Volume: theory against experiment

ScSi2 (P6/mmm): calculated: DFT (PBEsol) 16.48 Å³/atom; DFT-LDA 16.04 Å³/atom; HSE06 hybrid DFT 16.8 Å³/atom | lab: 15.02 Å³/atom (diffraction); 14.97 Å³/atom (diffraction)
Li2LaTa2O7 (I4/mmm): calculated: r2SCAN meta-GGA 11.98 Å³/atom | lab: 12.25 Å³/atom (diffraction)
Na2ZrSe3 (C2/m): calculated: HSE06 hybrid DFT 24 Å³/atom; r2SCAN meta-GGA 23.96 Å³/atom; DFT (PBE) 24.52 Å³/atom | lab: 23.81 Å³/atom (diffraction)
half-Heusler LiGaSi: calculated: DFT (PBE) 16.92 Å³/atom; DFT (PBEsol) 16.78 Å³/atom; DFT-LDA 15.81 Å³/atom | lab: 18.83 Å³/atom (diffraction)
Cs6K3AlSb4 (P63/mmc): calculated: r²SCAN+rVV10 42.5 Å³/atom | lab: 43.50 Å³/atom (diffraction)
C10H12O14Y2 (P-1): calculated: r²SCAN+rVV10 9.52 Å³/atom | lab: 9.95 Å³/atom (295 K, diffraction)
C7H6O4N3S2Cl (P1): calculated: r²SCAN+D3(BJ) 11.18 Å³/atom; PET-OMAD-S+D3(BJ) (machine-learned potential) 11.03 Å³/atom; SevenNet-l3i5+D3(BJ) (machine-learned potential) 11.12 Å³/atom | lab: 11.34 Å³/atom (130 K, diffraction)
Sc4BCl6 (Pbam): calculated: r2SCAN meta-GGA 23.91 Å³/atom; r²SCAN+rVV10 23.3 Å³/atom | lab: 23.41 Å³/atom (diffraction)